[EAM (force field)] WMo₆ [C2/m]: bulk modulus = 277 GPa
[HISS] manganese aluminum boride MAB phase, (100) biaxial strain, ε = +1.2% (remark: doubtful): volume = 9.0 Å³ per atom [experiment: unstrained Mn2AlB2 (Cmmm): volume 9.35 Å³/atom (diffraction)]
[DFT-LDA] MnAl₂Ge [Cmcm], ferromagnetically ordered (remark: doubtful): formation energy = -0.19 eV per atom
[PET-MAD-S 1.6+D3(BJ) (machine-learned potential)] Rb₂MgIBr₃ [Immm] (remark: without LO-TO splitting): highest zone-center phonon frequency = 212 cm⁻¹
[GGA-PBEsol] Li4Ba2SrCaBi4 [C2/m]: volume = 29.2 Å³ per atom
[r²SCAN+rVV10] KNiRhCl6 [P-31m]: lattice constant a = 6.176 Å, lattice constant c = 13.41 Å, density = 3.098 g/cm³, mean distance to the nearest neighbour = 2.428 Å
[TASK] C4H21NO6 [P21/m], at 1 GPa: mean electron effective mass = 0.89 electron masses
[SOGGA] MgGaAlS₃Se [Cc]: volume = 22.2 Å³ per atom